Calculations on hexagonal NiSi in P6$_3$/mmc with LDA yield a V/N of 14.5 Å³/atom. As measured, NiSi (Pnma) has a volume of 12.15 Å³/atom (diffraction).

With r2SCAN, we obtain for hcp Ag in P63/mmc a V/N of 17.3 Å³/atom. Measurements on it find a volume of 17.81 Å³/atom (diffraction).

Calculations on hexagonal HfN in P6$_3$/mmc with PBE yield a V/N of 11.6 Å³/atom. In the lab, HfN (Fm-3m) shows a volume of 11.53 Å³/atom (diffraction).

Calculations on tetragonal TiNbN$_2$ in P4/mmm with SevenNet-0 (machine-learned potential) yield a V/N of 10.4 Å³/atom.

With PBE, we obtain for monoclinic Ga$_3$PAs$_2$ in Cm a V/N of 22.7 Å³/atom.

Calculations on rhombohedral MgCdC$_2$S$_6$ in R$\bar{3}$ ((0001)-plane biaxial strain: -0.5%) with r2SCAN yield a V/N of 19.1 Å³/atom.

With GFN1-xTB (tight binding), we obtain for Ti in P6/mmm (-1.6% biaxial strain in the (11-20) plane) a V/N of 17.9 Å³/atom. Measurements on unstrained Ti (P63/mmc) find a volume of 17.66 Å³/atom (diffraction).

Calculations on RbCaInP2 in P-4m2 with PBEsol yield a V/N of 33.3 Å³/atom.

With MACE-MPA-0 (machine-learned potential), we obtain for monoclinic TiHfN$_2$ in C2/m a V/N of 10.8 Å³/atom.

Calculations on monoclinic HfMgK$_2$O$_4$ in C2/m (-1% uniaxial strain parallel to [001]) with PBE yield a V/N of 14.0 Å³/atom.

With PBE, we obtain for hexagonal GaInO$_3$ in P6$_3$/mmc (+0.5% uniaxial strain parallel to [0001]) a V/N of 12.1 Å³/atom. Experimentally, unstrained GaInO3 (P63/mmc) has a volume of 11.42 Å³/atom (diffraction).

Calculations on MgYAuIn in F-43m with PET-OMat-S (machine-learned potential) yield a V/N of 22.4 Å³/atom.

Calculations on YCdSn2 in Amm2 with PBEsol yield a V/N of 26.0 Å³/atom.

With PBEsol, we obtain for CoAg in P-6m2 (spins alternating (10-10) planes) a V/N of 13.7 Å³/atom.

With PBE, we obtain for tetragonal RuTiSr$_2$O$_6$ in P4/mmm (+3% uniaxial strain parallel to [100]) a V/N of 12.4 Å³/atom.

With MACE-MPA-0 (machine-learned potential), we obtain for rhombohedral GaB$_3$SbAs$_3$ in R3m (Cm-type order, 50% pairs of dissimilar atoms) a V/N of 17.1 Å³/atom.